DFT results

ZnBe3Te4 (space group P-43m), Sb on Zn's site by the study of a defect in HSE06 (with r2SCAN's lattice and size correction) => HSE06 donor ionization energy 1.14 eV, EA − E_VBM of the defect (HSE06) 2.05 eV, deepest defect level from the nearest band edge (HSE06) 1.14 eV
La₂NiPt (space group Amm2, No. 38), neutral missing Pt atom by r2SCAN meta-GGA => total magnetic moment change ΔM upon vacancy formation 0.00 μ_B
In₆O₁₂Te (space group R3̄, No. 148) by r2SCAN meta-GGA => mean atomic volume 12 Å³ per atom
S₃Tm₂ (space group P2₁/m, No. 11), substitutional Pd on the Tm site by r2SCAN, against HSE06's band edges (remark: 4f levels left out) => acceptor ionization energy ΔEA from the valence band edge 0.49 eV, distance of the deepest charge transition level from the closer band edge 0.49 eV
F₆GeZn (space group Fm3̄m, No. 225) by r2SCAN meta-GGA => elongation of the Wulff shape 1, flatness of the equilibrium crystal habit 1, surface area fraction of the dominant form on the equilibrium crystal shape 96 %, surface energy weighted by Wulff facet area fractions 0.412 J/m^2, ΔEf (5 nm particle) -2.574 eV per atom, sphericity Ψ of the equilibrium particle shape 0.83
ordered MgSe₀.₂S₀.₈ (space group I4/mmm, No. 139) by r2SCAN meta-GGA => interband spacing to the next-higher band at the electron band edge 0.59 eV, minimum VB1–VB2 splitting over states near the VBM 0.00 eV, smallest principal effective mass of holes 0.96 m_e, highest hole effective mass in any crystal direction 1.26 m_e, splitting between the spin-up and spin-down valence band maxima 0.00 eV, energy separation to the next band at the valence band maximum 0.00 eV
B20 CoSi (space group P2₁3, No. 198) by DFT-LDA => magnetic moment per atom 0.0 μB/atom
Bi5CoFe4O15 (space group P1) by r2SCAN meta-GGA => shear elastic modulus 27 GPa, Young modulus 72 GPa
O₂Sn₃Sr₉ (space group P3̄m1, No. 164) by r2SCAN meta-GGA => theoretical lowest direct bandgap 0.22 eV, theoretical Eg (with SOC) 0.11 eV
Al₃GdPd₂ (space group P6/mmm, No. 191) by r2SCAN meta-GGA => density 7.08 g/cc, E_hull (compound itself excluded from the hull) -37 meV per atom, cohesion energy 4.71 eV per atom, density of states at the Fermi level 0.39 per eV per atom
AlBaH₆Na (space group P2₁/c, No. 14) by r2SCAN meta-GGA => theoretical Eg 3.4 eV
CuAu-I In₀.₅Al₀.₅As, (112) surface by r2SCAN meta-GGA (remark: on (112), with the saddle 0.41 eV below the gas) => dissociative adsorption barrier of gas-phase NH₃ (r2SCAN) 0.00 eV
Be₁₅Cu₈Ga₈SnTe₃₂ (space group P4̄, No. 81) by r2SCAN, harmonic => lowest Γ-point optical phonon frequency (r2SCAN, negative if imaginary) -17 cm-1, highest Γ-point phonon frequency without LO-TO splitting (r2SCAN) 469 cm-1, min. cell-doubling phonon freq. (r2SCAN, imaginary as negative) -17 cm-1, frequency of the most unstable phonon mode from r2SCAN (negative, or 0 if all modes are stable) -17 cm-1, maximum phonon energy ħω_max (r²SCAN) 470 cm-1
OsTh₂ (space group P3̄m1, No. 164) by r2SCAN+rVV10 => density 12.01 g/cc, cohesion energy 7.22 eV per atom, density of states at the Fermi level 0.954 per eV per atom
Al₂InNaTe₄ (space group I422, No. 97) by r2SCAN+rVV10 => mean atomic volume 29 Å³ per atom
HfN₃Zr₂ (space group P3̄m1, No. 164), dilute Cr impurity by DFT (PBEsol) => ΔH_sol(Cr on Hf site) 0.47 eV, heat of solution of chromium on the hafnium sublattice at the solubility limit 0.89 eV, misfit volume of substitutional chromium on the hafnium sublattice -4.7 Å3
SmCu4Ag (space group F-43m) by r2SCAN meta-GGA => shear elastic modulus 40 GPa, Young modulus 107 GPa
AlAsCdSe (space group R3m, No. 160) by HSE06 hybrid DFT => theoretical lowest direct bandgap 2.01 eV
CoNi₇Si₈ (space group P1̄, No. 2), (201̄) surface, spin-unpolarized by r2SCAN meta-GGA => work function φ 5.0 eV
CoSiW (space group Pnma, No. 62) by HSE06 hybrid DFT => theoretical Eg 0.0 eV
ZnMo2Re2S8 (space group Imm2) by the Wannier-Mott model (on r2SCAN's masses and permittivity) (remark: by the Wannier-Mott model) => theoretical exciton binding energy included in the optical gap 0.06 eV
BiScSe₃ (space group P2₁/m, No. 11), neutral missing Se atom, under selenium-rich conditions by r2SCAN+rVV10 => E_f 1.5 eV
Bi₂MgSn (space group I4̄2d, No. 122) by r2SCAN+rVV10 => mean atomic volume 37 Å³ per atom
AsLaO₃ (space group P2₁/m, No. 11) by HSE06 hybrid DFT => theoretical lowest direct bandgap 3.98 eV
Fe₃Ga₂Mn₄ (space group P1̄, No. 2) by r2SCAN meta-GGA => mean atomic volume 13 Å³ per atom
In4Sb2Se9 (space group P21/m) by r2SCAN+rVV10 => shear elastic modulus 15 GPa, Young modulus 39 GPa
CaV3O8 (space group P21/m) by r2SCAN+U (remark: the magnetic order is undecided) => magnetic moment per atom 0.1 μB/atom
B1 HfN by DFT (PBEsol) => shear elastic modulus 165 GPa, Young modulus 416 GPa [experiment: shear modulus = 174 GPa (rock salt), Young's modulus = 530 GPa (fcc)]
Sr2PBr (space group R-3m) by QSGW with the vertex => vertex-corrected QSGW band gap 3.02 eV, Eg^dir (QSGW + vertex) 3.02 eV
SnSb2Te4 (space group R-3m) by HSE06+D3 => mean atomic volume 30 Å³ per atom [experiment: volume = 31.94 Å³/atom (diffraction)]
Sc₂Te (space group Pnma, No. 62) by r2SCAN+rVV10 => elongation of the Wulff shape 1.02, flatness of the equilibrium crystal habit 1.17, surface area fraction of the dominant form on the equilibrium crystal shape 17 %, surface energy weighted by Wulff facet area fractions 1.16 J/m^2, ΔEf (5 nm particle) -0.737 eV per atom, sphericity Ψ of the equilibrium particle shape 0.96
AgCuSnTe₄Zn (space group I4̄, No. 82) by r2SCAN meta-GGA => mean atomic volume 30 Å³ per atom